When hexagonal cadmium telluride (+1% (11-20) biaxial strain) is calculated with PBEsol (remark: without LO-TO splitting), the highest zone-center phonon frequency is 141 cm⁻¹. When unstrained CdTe (F-43m) is measured, the highest zone-centre phonon is 141 cm⁻¹ (Raman scattering).
We ran r2SCAN on ordered Cd0.25Mg0.75Se [R-3m] and found that its density is 4.918 g/cm³, its mean distance to the nearest neighbour is 2.755 Å, its lattice constant a is 3.910 Å, its lattice constant c is 38.35 Å and its mean distance from the Se site to its 6 nearest neighbours is 2.766 Å.
We ran r2SCAN on MgYAu2Cd2 [P-3m1] (+1.5% (0001) biaxial strain) (remark: without LO-TO splitting) and found that its highest zone-center phonon frequency is 235 cm⁻¹.
We ran PBEsol on CaCdZn2S4 [Amm2] (+0.75% uniaxial strain along [100]) and found that its energy relative to the unstrained cell is 0.241 meV/atom and its uniaxial stress, positive in tension is 0.446 GPa.
When ordered Mg0.75Cd0.25S [P-43m] (-0.75% uniaxial deformation along [001]) is calculated with PET-OMAD-S (machine-learned potential), the energy relative to the unstrained cell is 0.103 meV/atom and the uniaxial stress, positive in tension is -0.193 GPa.
When alpha-zinc diphosphide [P43212] (-1.5% uniaxial deformation along [001]) is calculated with r2SCAN, the static dielectric constant is 10. Measurements on unstrained ZnP2 (P21/c) find a static permittivity of 9.1 (along a).
When Ti4BN3 [Pm-3m] is calculated with PBEsol, the Poisson's ratio (Hill average) is 0.219, the longitudinal speed of sound in a polycrystal is 9.957 km/s, the transverse speed of sound in a polycrystal is 5.975 km/s and the elastic Debye temperature is 924.0 K.
When CeAgGe [P63mc] is calculated with HSE06, the largest spin moment on one atom is 0.996 μB. As measured, it has an ordered moment of 1.6 μB (for Ce, neutron powder diffraction).
We ran EAM (force field) on TiCo4Al3 [I4/mmm] and found that its volume is 13 Å³ per atom.
We ran r2SCAN on Zr2As [P-62m] and found that its formation energy is -1.0 eV per atom.
When NbRuIrCo [Pmmm] (-1.6% (001) biaxial strain) is calculated with PBEsol, the volume is 13 Å³ per atom.
We ran MACE-MPA-0 (machine-learned potential) on BeCuSn2As4 [I-42m] and found that its formation energy is -0.1 eV per atom.
When MoTiAl2 [P4/mmm] is calculated with LDA, the density of states within about 0.2 eV of the Fermi level is 0.622 states/eV per atom and the mean Fermi velocity is 3.863 10⁵ m/s.
When GeSi5 [I-4m2] (-2% uniaxial deformation along [110]) is calculated with PBEsol, the lowest optical phonon at the zone centre (negative if imaginary) is 103.9 cm⁻¹, the mean lattice thermal conductivity at 300 K is 54.31 W/(m K), the lattice thermal conductivity across the c axis at 300 K is 59.55 W/(m K) and the mean lattice thermal conductivity at 300 K with a single isotope of each element is 59.24 W/(m K).
We ran MACE-MPA-0 (machine-learned potential) on LuAgSSe [R-3m] and found that its shear modulus (Hill average) is 12.02 GPa, its Young's modulus (Hill average) is 33.90 GPa, its elastic constant C11 is 76.63 GPa, its elastic constant C12 is 63.29 GPa, its elastic constant C13 is 46.90 GPa and its elastic constant C33 is 95.04 GPa.
We ran PET-OMAD-S (machine-learned potential) on CaSO4 [I41/amd] and found that its elastic constant C44 is 40.85 GPa, its Poisson's ratio (Hill average) is 0.309, its longitudinal speed of sound in a polycrystal is 6.248 km/s, its transverse speed of sound in a polycrystal is 3.284 km/s and its elastic Debye temperature is 473.8 K. Measurements on CaSO4 (anhydrite, Cmcm) find a Poisson's ratio of 0.28, a longitudinal speed of sound of 6.01 km/s (isotropic polycrystal average) and a transverse speed of sound of 3.4 km/s.
When Sc2MnFeAu8 [I4/mmm] is calculated with HSE06, the volume is 18 Å³ per atom.
When BaMg2Zn2 [Cmmm] is calculated with HSE06 (remark: without LO-TO splitting), the highest zone-center phonon frequency is 202 cm⁻¹.
When ZnInAsSe [R3m] is calculated with PBEsol, the shear modulus (Hill average) is 25.84 GPa, the Young's modulus (Hill average) is 67.51 GPa, the elastic constant C11 is 98.09 GPa, the elastic constant C12 is 40.90 GPa, the elastic constant C13 is 34.81 GPa and the elastic constant C33 is 106.1 GPa.
When ordered LiCl0.75Br0.25 [Pm-3m] ((001) in-plane biaxial strain of +2.4%, no out-of-plane cell relaxation) is calculated with DSH+SOC, the calculated band gap is 8.7 eV.
We ran r2SCAN+rVV10 on BaSrCo2Ga2Sn4 [Amm2] (keeping the BaSrPt2Ga2Sn4 lattice) and found that its density of states within about 0.2 eV of the Fermi level is 0.635 states/eV per atom.
When LaHf2Cd3In6 [C2/m] (keeping the LaHf2Zn3In6 lattice) is calculated with r2SCAN, the mean distance to the nearest neighbour is 3.017 Å and the mean distance from the Cd site to its 12 nearest neighbours is 3.116 Å.
When ZrRu2Si [Fm-3m] (-2% uniaxial strain along [001]) is calculated with vdW-DF-cx, the volume is 14 Å³ per atom.
We ran LDA on LiTaO2 [P63/mmc] and found that its hole mass (harmonic mean over directions) is 0.626 m_e.